| Compound | Symmetry | Case | measured | Functional | Remark | Result |
|---|---|---|---|---|---|---|
| TaWO4 | Cmmm | +1% (001) biaxial strain | - | GGA-PBE | - | lattice constant a 7.125 Å; lattice constant b 7.169 Å; lattice constant c 2.770 Å; density 10.07 g/cm³; mean distance to the nearest neighbour 2.027 Å; shortest distance from Ta to its first shell of neighbours 2.050 Å |
| HfZrS3O | Amm2 | - | - | GGA-PBE | - | lattice constant a 3.557 Å; lattice constant b 8.698 Å; lattice constant c 7.665 Å; density 5.348 g/cm³; mean distance to the nearest neighbour 2.327 Å |
| ordered Cd0.5Zn0.5Se0.5Te0.5 | P3m1 | - | - | GGA-PBEsol | - | lattice constant a 4.264 Å; lattice constant c 7.132 Å; density 5.684 g/cm³; mean distance to the nearest neighbour 2.587 Å; shortest distance from Zn to its first shell of neighbours 2.551 Å; longest distance from Zn to its first shell of neighbours 2.627 Å |
| CrB-type strontium monosilicide | Cmcm | - | a = 4.83, b = 11.33, c = 4.04 Å (diffraction, on the paper's own axes), density 3.49 g/cm³ (X-ray) | GGA-PBE | - | lattice constant a 4.820 Å; lattice constant b 11.39 Å; lattice constant c 4.048 Å; density 3.460 g/cm³; mean distance to the nearest neighbour 2.877 Å |
| ordered Hf0.75Ti0.25O2 | P2/m | P = 6 GPa | - | r²SCAN | - | lattice constant a 4.709 Å; lattice constant b 3.140 Å; lattice constant c 9.428 Å; density 8.472 g/cm³; mean distance to the nearest neighbour 2.014 Å; shortest distance from Hf to its first shell of neighbours 2.051 Å |
| Na2BaNI | P4/mmm | - | - | GGA-PBEsol | - | lattice constant a 4.943 Å; lattice constant c 5.311 Å; density 4.149 g/cm³; mean distance to the nearest neighbour 2.713 Å |
| SrRu2SnO6 | P4/mmm | at 8 GPa | - | LDA | - | lattice constant a 3.834 Å; lattice constant c 7.624 Å; density 7.476 g/cm³; mean distance to the nearest neighbour 2.066 Å; mean distance from the Sr site to its 12 nearest neighbours 2.723 Å |
| PtSeS | P3m1 | - | - | r2SCAN+D3(BJ) | - | lattice constant a 3.635 Å; lattice constant c 15.60 Å; density 8.545 g/cm³; mean distance to the nearest neighbour 2.447 Å; shortest distance from S to its first shell of neighbours 2.407 Å; longest distance from S to its first shell of neighbours 2.416 Å |
| ordered In0.5Ga0.5As0.5Sb0.5 | Cm | +2% (010) biaxial strain | - | GGA-PBE | - | lattice constant a 16.63 Å; lattice constant b 4.315 Å; lattice constant c 10.66 Å; density 5.159 g/cm³; mean distance to the nearest neighbour 2.639 Å; shortest distance from Sb to its first shell of neighbours 2.681 Å |
| KInHf2Se6 | Amm2 | P = 4 GPa | - | GGA-PBEsol | doubtful: the cell's symmetry or starting geometry may have kept it from a lower structure | lattice constant a 9.879 Å; lattice constant b 7.473 Å; lattice constant c 7.049 Å; density 6.284 g/cm³; mean distance to the nearest neighbour 2.650 Å; shortest distance from In to its first shell of neighbours 2.811 Å |
| GeSi2O6 | C222 | - | - | GGA-PBE | - | lattice constant a 5.168 Å; lattice constant b 9.104 Å; lattice constant c 5.698 Å; density 2.785 g/cm³; mean distance to the nearest neighbour 1.637 Å; shortest distance from O to its first shell of neighbours 1.621 Å |
| Mn2Bi2Rh2O9 | Pbam | - | - | PBE+U | - | lattice constant a 7.169 Å; lattice constant b 8.527 Å; lattice constant c 6.832 Å |
| ordered WSnS2.5Te1.5 | P3m1 | +0.5% (0001) biaxial strain | - | r2SCAN+D3(BJ) | - | lattice constant a 3.389 Å; lattice constant c 27.67 Å; density 6.927 g/cm³; mean distance to the nearest neighbour 2.692 Å; shortest distance from Te to its first shell of neighbours 2.714 Å; longest distance from Te to its first shell of neighbours 3.849 Å |
| Na2NdBiSb | P4/nmm | - | - | GGA-PBEsol | - | lattice constant a 4.705 Å; lattice constant c 13.19 Å; density 5.927 g/cm³; mean distance to the nearest neighbour 3.033 Å |
| YTi2Pb2Sb | P4mm | at 2 GPa | - | GGA-PBE | - | lattice constant a 4.300 Å; lattice constant c 8.276 Å; density 7.823 g/cm³; mean distance to the nearest neighbour 2.978 Å; mean distance from the Pb site to its first shell of neighbours 3.095 Å |
| ordered CdS0.5Se0.5 | P3m1 | [0001] axis strained uniaxially by +3% | - | GGA-PBE | - | lattice constant a 4.253 Å; lattice constant c 7.216 Å; density 4.933 g/cm³; mean distance to the nearest neighbour 2.616 Å; shortest distance from Se to its first shell of neighbours 2.666 Å; longest distance from Se to its first shell of neighbours 2.719 Å |
| TaMo3S6Se2 | Imm2 | -2% uniaxial strain along [100] | - | PBE+D3(BJ) | - | lattice constant a 3.161 Å; lattice constant b 24.32 Å; lattice constant c 5.606 Å; density 6.312 g/cm³; mean distance to the nearest neighbour 2.424 Å; shortest distance from S to its first shell of neighbours 2.390 Å |
| titania | P3221 | [1-100] axis strained uniaxially by -1.6% | unstrained TiO2 (rutile, P42/mnm): density 4.26 g/cm³ (specific gravity) | r²SCAN | - | lattice constant a 5.658 Å; lattice constant c 6.333 Å; density 2.244 g/cm³; mean distance to the nearest neighbour 1.810 Å; shortest distance from Ti to its first shell of neighbours 1.809 Å; longest distance from Ti to its first shell of neighbours 1.813 Å |
| VAlO3 | R3c | FM state | - | GGA-PBE | - | lattice constant a 4.941 Å; lattice constant c 13.44 Å; density 4.416 g/cm³; mean distance to the nearest neighbour 1.898 Å |
| RbMnTe2 | I-4m2 | - | a = 4.539, c = 15.055 Å (single crystal, single-crystal X-ray diffraction) | GGA-PBEsol | - | lattice constant a 4.320 Å; lattice constant c 14.18 Å; density 4.966 g/cm³; mean distance to the nearest neighbour 2.873 Å; shortest distance from Te to its first shell of neighbours 2.593 Å; longest distance from Te to its first shell of neighbours 2.593 Å |
| Ni3GeSi2 | Pmm2 | +2% (001) biaxial strain | - | GGA-PBE | - | lattice constant a 3.237 Å; lattice constant b 3.323 Å; lattice constant c 14.13 Å; density 6.661 g/cm³; mean distance to the nearest neighbour 2.326 Å; shortest distance from Ni to its first shell of neighbours 2.292 Å |
| ordered In0.25Ga0.25Al0.5P | Pm | - | - | LDA | - | lattice constant a 6.418 Å; lattice constant b 3.896 Å; lattice constant c 6.749 Å; density 3.566 g/cm³; mean distance to the nearest neighbour 2.365 Å; β of the conventional cell 90.11 ° |
| ordered MoS0.25Se1.75 | Pm | [100] axis strained uniaxially by -1% | - | r2SCAN+D3(BJ) | - | lattice constant a 5.630 Å; lattice constant b 3.292 Å; lattice constant c 12.97 Å; density 6.691 g/cm³; mean distance to the nearest neighbour 2.487 Å; shortest distance from Mo to its first shell of neighbours 2.396 Å |
| rocksalt tin monotelluride | - | P = 2 GPa | SnTe (cubic, Fm-3m) at ambient pressure: density 6.45 g/cm³; SnTe (rocksalt, Fm-3m) at ambient pressure: a = 6.31 Å | r²SCAN | - | lattice constant a 6.271 Å; density 6.634 g/cm³; mean distance to the nearest neighbour 3.135 Å; shortest distance from Sn to its first shell of neighbours 3.135 Å; longest distance from Sn to its first shell of neighbours 3.135 Å; change in volume -4.035 % |